| crystal | symmetry | theory | V/N [Å³ per atom] | observed |
|---|---|---|---|---|
| LuIn$_{3}$Al$_{4}$O$_{12}$ | R3, rhombohedral | SevenNet-l3i5 (machine-learned potential) | 10.5 | - |
| Co2FeSi | Fm-3m | DFT (PBEsol) | 10.8 | - |
| LiSbO3 | R-3 | vdW-DF-cx | 11.7 | LiSbO3 (Pnna): volume 10.78 Å³/atom (diffraction) |
| SnSi$_{2}$Ge$_{3}$ | P3m1, trigonal | PET-OMAD-S (machine-learned potential) | 23.5 | - |
| Hg3Mg3SeS5 | P31m | MACE-MPA-0 (machine-learned potential) | 25.8 | - |
| In$_{5}$PAs$_{4}$ | I$\bar{4}$m2, tetragonal | PET-MAD-S 1.6 (machine-learned potential) | 27.9 | - |
| RhSn | P2$_{1}$3, cubic | PET-OMat-S (machine-learned potential) | 17.6 | volume 16.92 Å³/atom (diffraction) |
| CuAu-ordered Ga$_{2}$AsSb | P$\bar{4}$m2, tetragonal | DFT (r2SCAN) | 25.7 | - |